According to DFT-r2SCAN, Cs7Rb2AuO (Cmcm) has an average volume per atom of 79 A^3/atom.
According to r2SCAN+rVV10, Li2GeSe3 (Cc) has an average volume per atom of 23 A^3/atom.
At the r2SCANh level, Na2InIrS4 (R-3m) shows an average volume per atom of 19 A^3/atom.
At the DFT-r2SCAN level, Tc4Os2CN (P-6m2) shows an average volume per atom of 12 A^3/atom.
At the DFT-r2SCAN level, Nb3Mo4 (R-3m) shows an average volume per atom of 17 A^3/atom.
According to DFT-r2SCAN, Sc8N7 (Fm-3m) has an average volume per atom of 12 A^3/atom.
According to r2SCAN+rVV10, Ar2CrF10 (R-3m) has an average volume per atom of 16 A^3/atom.
According to r2SCAN+rVV10, SnBi (Fm-3m) has an average volume per atom of 31 A^3/atom.
At the DFT-r2SCAN level, antiperovskite Sr3SbN (Pm-3m) shows an average volume per atom of 28 A^3/atom.
At the DFT-PBEsol level, La2MgSiO6 (R-3) shows an average volume per atom of 11 A^3/atom.
According to r2SCANh, BiTaO4 (C2/c) has an average volume per atom of 13 A^3/atom. In the lab, BiTaO4 (Pnna) shows a volume of 13.72 Å³/atom (diffraction).
According to r2SCANh, ZnWNF5 (P4) has an average volume per atom of 15 A^3/atom.